With r²SCAN, we obtain for rhombohedral ZnAlPSe in R3m, no. 160 (+0.8% biaxial strain parallel to (0001)) a computed lowest direct bandgap of 2.601 eV.

Calculations on CuReO4 in I-4 with AM05 yield a computed lowest direct bandgap of 1.902 eV.

With OFR2, we obtain for tetragonal Hf2CuH2 in I4/mmm, no. 139 (with the lattice vectors of Hf2PdH2) an electronic density of states near the Fermi level (within about 0.2 eV) of 0.617 states/eV per atom.

With MN15-L, we obtain for cubic Ag3VTe4 in P-43m, no. 215 (remark: doubtful) a CBM effective mass of 3.15 m_0.

With PET-MAD-S 1.6 (machine-learned potential), we obtain for Ba4Pt4ZnCd3 in Imm2 a volume of 27.9 A^3/atom.

With PET-MAD-S 1.6 (machine-learned potential), we obtain for monoclinic Fr2K3Cl5 in C2/m, no. 12 a B0 of 15 GPa.

With mTASK, we obtain for trigonal AlB2P3 in P3m1, no. 156 (7.5 GPa) an electronic density of states near the Fermi level (within about 0.4 eV) of 0.079 states/eV per atom.

Calculations on rhombohedral MgZn4S5 in R3m, no. 160 with PET-OMAD-S (machine-learned potential) (remark: without LO-TO splitting) yield a highest-frequency Γ mode without LO–TO splitting of 403 1/cm.

Calculations on orthorhombic Ti2PtAu in Cmmm, no. 65 with revTPSS yield an electronic density of states near the Fermi level (within about 0.2 eV) of 1.082 states/eV per atom and an average vF of 3.823 10⁵ m/s.

Calculations on VAu4 in I4/mmm (-1.5% biaxial strain in the (001) plane) with HSE03 yield a volume of 16.5 A^3/atom.

In experiments on V3In (A15, Pm-3n), the band gap is 0 eV (a metal, no gap). With HSE, we obtain for orthorhombic V3In in Cmmm, no. 65 a computed Eg of 0.00 eV.

Calculations on cubic Zn3GaN4 in P-43m, no. 215 with PET-OMAD-S (machine-learned potential) yield an E_form of 0.25 eV atom⁻¹.

Calculations on inverse Heusler Mn2RuSn with GGA-PBEsol yield a total magnetic moment per atom of 1.51 μB/atom.

With r²SCAN, we obtain for monoclinic InB3N4 in Cm, no. 8 (+0.5% biaxial strain parallel to (001)) a unit cell dimension a of 9.524 Å, a b of 2.667 Å, a unit-cell edge length c of 5.699 Å, a crystal density of 4.828 g/cm^3, an average nearest-neighbor distance ⟨dNN⟩ of 1.570 Å and a shortest N nearest-neighbour distance of 1.468 Å.

Calculations on stannite-type Cu2HgGeS4 (uniaxial strain ε = -0.75% along [110]) with GGA-PBEsol yield an energy relative to the unstrained structure of 0.293 meV/atom and a uniaxial tensile stress (negative in compression) of -0.646 GPa.

Calculations on tetragonal Ti2Ru4RhAl3 in P4mm, no. 99 with r²SCAN yield an E_form of -0.88 eV atom⁻¹.

Calculations on tetragonal Cd4HgTe5 in I-4m2, no. 119 with GGA-PBEsol yield an E_form of -0.33 eV atom⁻¹.

Calculations on rhombohedral AuLaO2 in R-3m, no. 166 (with the lattice vectors of AgLaO2) with GGA-PBEsol (remark: without LO-TO splitting) yield a highest-frequency Γ mode without LO–TO splitting of 617 1/cm.

Calculations on tetragonal NiCu in I4_1/amd, no. 141 (with the lattice vectors of AuCu) with BLYP yield an electronic density of states near the Fermi level (within about 0.2 eV) of 1.658 states/eV per atom, an average vF of 1.725 10⁵ m/s, a spin polarization near EF of -73.25 % and a largest single-site spin moment (m_max) of 0.514 μ_B.

With LDA, we obtain for monoclinic AlIn3P3Sb in Pm, no. 6 a volume of 25.5 A^3/atom.

With PET-OMAD-S (machine-learned potential), we obtain for trigonal Ga6NP4As in P3m1, no. 156 a volume of 19.0 A^3/atom.

Calculations on monoclinic CdAlSiN3 in P2_1, no. 4 with HSEsol yield a B0 of 210 GPa.

With GGA-PBEsol, we obtain for tetragonal Ca3Mg2Al in P4/mmm, no. 123 a volume of 28.2 A^3/atom.

As measured, MgB2 (P6/mmm) has a = 3.086, c = 3.521 Å (hexagonal, P6/mmm, powder, 300 K, diffraction) and a density of 2.63 g/cm³ (X-ray density). With r²SCAN, we obtain for AlB2-type magnesium diboride a unit cell dimension a of 3.066 Å, a unit-cell edge length c of 3.519 Å, a crystal density of 2.662 g/cm^3 and an average nearest-neighbor distance ⟨dNN⟩ of 2.012 Å.